crystal  space group  system  method  computed bandgap energy [eV]  lab value
KAsF4  C2  +1.5% biaxial strain in the (001) plane  r²SCAN+D3(BJ)-ATM  5.23  -
C11b Cr2Al  -  (110) biaxial strain, ε_∥ = +1.6%, ε_⊥ = 0  MS2  0.00  -
cubic iron monogermanide  Pm-3m, cubic  -  vdW-DF2  0.00  FeGe (hexagonal kagome (CoSn type), P6/mmm): band gap 0 eV (metallic, no gap)
monoclinic BaCdSn2Se4  C2/m, monoclinic  -  DD-RSH-CAM  1.58  -
orthorhombic Pb2MgSe2Te  Immm, orthorhombic  -  DFT (LDA)  0.00  -
tetragonal CsK3H4  I4/mmm, tetragonal  at 3 GPa  DFT-PBEsol  2.05  -
ScZrCu4Ga2  P-6m2  -  DFT-HSE06  0.00  -
orthorhombic MgLuNO  Pmma, orthorhombic  -  DD-r²SCANH  3.27  -
monoclinic Zr2InS4  P2/m, monoclinic  -  DFT-r2SCAN  0.00  -
Sr2AuBi  Fm-3m  on the lattice of Sr2AuSb  TM  0.31  -
orthorhombic Mg2ZnSi  Amm2, orthorhombic  -  HISS  0.00  -
tetragonal GdTeSe2O  P4/nmm, tetragonal  applied [100]–[001] shear of +2.4%  DFT-HSE06  0.00  -